At the DFT (r2SCAN) level, a neutral missing O atom (v_O) in tetragonal perovskite SrHfO3 (O-rich) shows a defect formation energy of 7.10 eV. According to the study of doping limits (r2SCAN, against HSE06's band edges), corundum-type Ga2O3 has a n-type doping limit below the conduction-band bottom of -0.33 eV and a p-type doping limit above the valence-band top of 1.12 eV. According to r2SCAN+rVV10, Sc3HgS (Pnma) has a shear modulus of 48 GPa and a Young's modulus of 122 GPa. At the r2SCAN+rVV10 level, NaMg4(AsO4)3 (#122) shows a volume of 11.0 Å³ per atom. In experiments on it, the volume is 11.18 Å³/atom (293 K, diffraction). According to DFT (r2SCAN), the hafnium zirconium antimonide Hf2ZrSb (#63) has a net moment of 0.00 μB per atom. According to r2SCAN+rVV10, the bismuth cadmium aluminum oxide BiCd2AlO6 (#14) has a volume of 11.4 Å³ per atom. According to DFT (r2SCAN), the H interstitial (H_i) in L13 Pt3Cu has a binding energy of one added H atom of -0.30 eV, a volume that one added H atom takes up of 3.2 Å³ and a change of the cell's net moment with one H atom added of 0.00 μB. At the r2SCAN+U+rVV10 level, the (001) facet of CrOF (#59) shows a surface energy of 0.23 J/m². According to DFT (r2SCAN), Zr16In8CN8 (#156) (no spin) has an energy of formation of -1.16 eV per atom. According to hybrid DFT (HSE06), the strontium zinc tantalum oxide Sr3ZnTa2O9 (#164) has a calculated band gap of 5.00 eV. At the r2SCAN+rVV10 level, Ni2B (I4/mcm) shows a bulk modulus of 284 GPa. As measured, it has a bulk modulus of 236.8 GPa (powder, high-pressure X-ray diffraction). At the DFT (r2SCAN) level, the (213) facet of tantalum iron boride TaFe2B2 (#139) shows a work function of 4.65 eV. At the DFT (r2SCAN) level, the (130) facet of Sr-Pt-Zn compound SrPtZn (#63) shows a work function of 2.98 eV. At the r2SCAN+rVV10 level, the (110) facet of copper gallium oxide CuGa2O4 (#141) shows a surface energy of 1.35 J/m². At the DFT (r2SCAN) level, Hf5Al3C (P63/mcm) shows a volume of 18.0 Å³ per atom. At the DFT (r2SCAN) level, the yttrium palladium germanide Y3PdGe3 (#44) shows an energy of formation of -0.93 eV per atom. According to DFT (r2SCAN), the zirconium niobium carbide ZrNb2C3 (#164) has a density of 7.34 g/cm³, an energy above competing phases of 6 meV/atom, a cohesive energy of 7.66 eV/atom and a states at Fermi level of 0.27 per eV per atom. At the derived from HSE06, and from the study of self-trapping (r2SCAN, with the carrier's self-interaction removed), with any spin-orbit correction level, CuBC4N4 (#215) shows a calculated band gap, with any spin-orbit shift, less the depth of the self-trapped hole's level of 4.11 eV. At the DFT (r2SCAN) level, the (100) surface of spinel ZnIn2O4 (Fd-3m) shows a semilocal electron affinity of 4.37 eV and a semilocal ionisation energy of 6.29 eV. At the r2SCAN, averaged at 300 K, over all directions level, HfGeO4 (I41/a) shows a mean hole mass of 3.31 mₑ. According to DFT (r2SCAN), the thallium copper tin sulfide Tl2Cu2SnS4 (#72) has a volume of 22.9 Å³ per atom. Experimentally, Tl2Cu2SnS4 (Ibam) has a volume of 22.58 Å³/atom (175 K, diffraction). At the a fit to the RPA's screening (on r2SCAN's bands) level, Sr2Bi2O2S3 (C2/m) shows an inverse range of the screening of 1.23 Å⁻¹. At the hybrid DFT (HSE06) level, the sodium zinc tin oxide Na2ZnSnO4 (#7) shows a calculated least direct gap of 3.47 eV and a calculated band gap with spin-orbit coupling of 3.47 eV. According to r2SCAN, against HSE06's band edges, the Mg interstitial (Mg_i) in bismuth molybdenum oxide Bi6MoO12 (#148) has a defect's deepest level, from the nearer band edge of 0.39 eV. At the DFT (r2SCAN) level, SrLaGa3O7 (Cmm2) shows a net moment of 0.00 μB per atom. According to RPBE, the (112) surface of RuIr3 (I4/mmm) has an adsorption energy of whole N2 in RPBE of -0.30 eV. According to r2SCAN+rVV10, the (001) facet of calcium tin telluride CaSn4Te5 (#139) (against: InP) (remark: about 0.5 eV more on a face of like energy) has a semilocal ionisation energy of 3.97 eV and a semilocal electron affinity of 3.57 eV. According to DFT (r2SCAN), the (111) surface of TiCu3 (P4/nmm) has a surface energy of 1.92 J/m². According to DFT (r2SCAN), the Au-Al-Sn compound Au2Al2Sn (#194) has an energy of formation of -0.33 eV per atom. At the hybrid DFT (HSE06) level, HgZn3Se4 (P-43m) shows a calculated least direct gap of 1.66 eV and a calculated band gap with spin-orbit coupling of 1.52 eV. According to PBEsol+U+V, the strontium nickel oxide SrNi4O8 (#166) (element: Ni) has a mean U by linear response of 9.52 eV, a mean V to the ligands by linear response of 1.26 eV and a d share of the valence-band top by PBEsol+U+V of 17 %. According to r2SCAN+rVV10, KH2AsO4 (#43) has a net moment of 0.00 μB per atom.